Formula  Symmetry  Case  experiment  Functional  Remark  Result
Be5ZnO6  P31m  -  -  r²SCAN  -  mean lattice thermal conductivity at 300 K 44.48 W/(m K); lattice thermal conductivity across the c axis at 300 K 42.72 W/(m K); lattice thermal conductivity along the c axis at 300 K 48.01 W/(m K); mean lattice thermal conductivity at 300 K with a single isotope of each element 46.21 W/(m K)
Cs2Rb2K3NaS4  Fmm2  -  -  HSE  -  calculated smallest direct gap 3.191 eV
GaAl3N3P  Amm2  -1.5% axial strain along [010] at fixed cross-section  -  r²SCAN  -  mean distance to the nearest neighbour 1.975 Å; shortest distance from P to its first shell of neighbours 2.164 Å; longest distance from P to its first shell of neighbours 2.206 Å
Mg3SeS2  Cmcm  -  -  PET-OMAD-S (machine-learned potential)  -  formation energy -1.39 eV/atom
LiHfPtGa  F-43m  -  -  r²SCAN  -  electron effective mass 1.73 m_e
Mo2IrRh  P4/mmm  -  -  r2SCAN-L  -  volume 14.9 Å³/atom
3R-NbSe2  R3m  -1.5% uniaxial strain along [11-20], other dimensions held  -  GFN1-xTB (tight binding)  doubtful: it relaxed to a cell whose proportions differ from the given one's by over 8%; without LO-TO splitting  highest zone-center phonon 275 cm-1
alpha-Ge3N4  -  -  -  r²SCAN  -  volume 12.4 Å³/atom
ZnTa2O6  Imm2  -  -  GAM  -  electron effective mass 0.79 m_e
MoMn5  C2/m  -  -  GGA-PBEsol  -  density 8.954 g/cm³; mean distance to the nearest neighbour 2.417 Å; lattice constant a 8.681 Å; lattice constant b 3.026 Å; lattice constant c 5.501 Å; β of the conventional cell 107.9 °
In3Ga3Sb2P4  Cm  +0.8% (001) biaxial strain  -  GGA-PBEsol  -  energy relative to the unstrained cell 1.102 meV/atom; mean in-plane stress, positive in tension 0.867 GPa
SnGe7  P3m1  -  SnGe7 (alloy, Fd-3m): band gap = 0.44 eV (film, 295 K, micro-photoluminescence peak of the direct band-edge emission)  MS-B86bl  -  calculated band gap 0.00 eV
CdScSe2  R-3m  -  -  r²SCAN  without LO-TO splitting  highest zone-center phonon 268 cm-1
MnGe4  Im-3m  -  -  MVS  -  density of states within about 0.4 eV of the Fermi level 0.422 states/eV per atom; spin polarisation near the Fermi level 22.65 %; largest spin moment on one atom 3.299 μB
Mn5Fe  Cmmm  -  -  OFR2  doubtful  volume 11.1 Å³/atom
IrCo2Al3  Cmmm  -  -  HSE  -  density of states within about 0.2 eV of the Fermi level 0.206 states/eV per atom
Ni6Zn2N  P4/mmm  -  -  GGA-PBEsol  -  elastic constant C33 249.5 GPa; elastic constant C44 97.53 GPa; Poisson's ratio (Hill average) 0.325; longitudinal speed of sound in a polycrystal 6.010 km/s; transverse speed of sound in a polycrystal 3.061 km/s; elastic Debye temperature 466.1 K
Ta2NbV3Mn6  Cmmm  +1% (010) biaxial strain  -  GGA-PBEsol  without LO-TO splitting  highest zone-center phonon 340 cm-1
ordered Si0.5Ge0.5  P3m1  under 3 GPa pressure  Si0.5Ge0.5 (alloy, amorphous): optical gap = 1.45 eV (film, hydrogenated a-Si,Ge:H, about 50 at.% Ge, glow discharge, Tauc plot)  HSE  -  calculated band gap 0.98 eV
Zr3GeO8  P-43m  -  -  r²SCAN  -  density 6.056 g/cm³; mean distance to the nearest neighbour 1.960 Å; lattice constant a 5.066 Å; mean distance from the Ge site to its 4 nearest neighbours 1.782 Å
MgHg2Zn3S6  P3m1  -  -  GGA-PBEsol  -  formation energy -0.68 eV/atom
ThCr2Si2-type GdIr2Si2  -  -2% (001) biaxial strain  -  LDA+U  -  magnetic moment 0.00 μB/atom
CsRbLi2ZrSe4  P2  -  -  GGA-PBEsol  -  transverse speed of sound in a polycrystal 1.612 km/s; elastic Debye temperature 171.3 K
Zr2TaVN4  P3m1  -  -  PBEsol+DMFT  doubtful: differences from other cells or methods may come from unequal k-meshes, smearings or other settings  mass enhancement of the quasiparticles 1.190